DFT results

VMo3Te5S3 (Pm) by r²SCAN+D3(BJ) -> volume per atom 22.4 A^3/atom
TiVTe4 (P2/m) by PBE+D3(BJ) -> volume per atom 24.4 A^3/atom
Ni3Sn4 (C2/m) by DFT-PBEsol -> volume per atom 17.5 A^3/atom [experimental value: volume = 17.86 Å³/atom (diffraction)]
InAlSb2 (R3m) by DFT-PBEsol -> volume per atom 32.2 A^3/atom
HfTi2ZrO8 (P422) by DFT-PBEsol -> volume per atom 10.4 A^3/atom
Sr2Ge (Pnma) by DFT-PBEsol -> volume per atom 32.6 A^3/atom [experimental value: volume = 33.67 Å³/atom (diffraction)]
Al5P4As (I-4) by DFT-PBEsol -> volume per atom 20.9 A^3/atom
Zn2SnGeO6 (C2/m) by DFT-PBEsol -> volume per atom 11.5 A^3/atom
Ni3PtGeSi3 (Pm) by DFT-PBE -> volume per atom 13.4 A^3/atom
Ge2Sb2S5 (Cm) by DFT-PBEsol -> volume per atom 22.3 A^3/atom
Mg4In8Sb3As (Cm) by WC -> volume per atom 25.5 A^3/atom
Bi3SbS2Te4 (Cm) by rev-vdW-DF2 -> volume per atom 31.3 A^3/atom
TiVGe2Si2 (F222) by DFT-r2SCAN -> volume per atom 14.2 A^3/atom
Hf2N2O (C2/c) by DFT-r2SCAN -> volume per atom 12.4 A^3/atom
TiNbAlC (P-3m1) by DFT-PBEsol -> volume per atom 14.0 A^3/atom
SiGe5N8 (I-4) by DFT-PBE -> volume per atom 11.3 A^3/atom